Calculated properties

With PBE+D3(BJ), we obtain for In2SeS (P-3m1) an average electron effective mass of 0.10 m₀.
Calculations on In4CuAg (I422) with PET-OMAD-S (machine-learned potential) yield a wavenumber of the lowest-lying optical phonon at the Brillouin zone centre (negative if imaginary) of 59.32 cm-1.
With PBE, we obtain for Ga2AlB3P6 (Cm) a density of 3.300 g/cc, an average distance from each atom to its closest neighbor of 2.085 angstrom, a cell parameter a of 6.135 angstrom, a unit-cell edge length b of 10.63 angstrom, a unit-cell edge length c of 6.281 angstrom and a lattice angle β of the conventional cell of 109.0 °.
Calculations on ScAl2InO6 (R3) with PBEsol yield a calculated band gap of 3.70 eV.
With PBEsol, we obtain for the (10-10) face of 2H-InAs (film 11.2 angstroms in thickness) an E_vac − E_VBM of 4.88 eV. In experiments on InAs (F-43m), the ionisation energy is 5.3 eV (photoemission threshold).
With MS2, we obtain for neutral N_i in ordered Ga0.5Al0.5N (C222) (in-plane biaxial strain of -1.5%, (110) orientation (pseudocubic {100}), 32-atom simulation cell) a cell spin magnetic moment of 1 μ_B and a largest local spin magnetic moment μ_spin of 0.166 μ_B.
With r2SCAN, we obtain for AlIn5N6 (R3) a cell parameter a of 6.013 angstrom and a unit-cell edge length c of 16.80 angstrom.
Calculations on the (010) face of ordered Sn0.5Si0.5O2 (Cmmm) (film 9.8 angstroms in thickness) with PBE yield a surface energy γ of 1.14 J/m^2.
Calculations on the (100) face of MnAs (Pnma) (film 8.1 angstroms in thickness) with PBEsol yield a surface energy γ of 2.11 J/m^2.
With PBEsol, we obtain for Li_Ag in Ag (Fm-3m) (1 of 27 replaced) (remark: doubtful) an electronic density of states near the Fermi level (within about 0.4 eV) of 0.274 states/eV per atom.
With HSE06+D3(BJ), we obtain for neutral O_i in Mg2H2O3 (P-3m1) (simulation box of 28 atoms) a calculated maximum gap around the Fermi energy of 6.260 eV and a calculated energy gap between occupied and unoccupied states of 6.260 eV.
With HSE06@PBE, we obtain for Al3NO3 (R-3m) a calculated maximum gap around the Fermi energy of 5.776 eV and a calculated energy gap between occupied and unoccupied states of 5.776 eV.
With LDA, we obtain for the (010) face of ordered NaBiS1.5Te0.5 (Cm) (film 8.3 angstroms in thickness) (remark: doubtful: it includes the strain energy of another functional's geometry) a surface energy γ of 0.50 J/m^2.
Calculations on ZrTiPd2Sn2 (P-4m2) with PBE+D2 yield a calculated maximum gap around the Fermi energy of 0.495 eV and a calculated energy gap between occupied and unoccupied states of 0.495 eV.
With r2SCAN+SOC, we obtain for the (101) surface of PdPb2 (I4/mcm) (9.1 Å film) a calculated band gap of 0.00 eV. As measured, bulk PdPb2 (I4/mcm) has a band gap of 0 eV (a metal, no gap).
Calculations on neutral S_Sn (site 1 of 2) in SnSSe (R3m) (simulation box of 24 atoms) with PBEsol yield a mean radial shift ⟨Δr⟩ of the defect's first neighbours (negative if inward) of -0.098 angstrom and a maximum host-atom displacement Δr_max of 0.153 angstrom.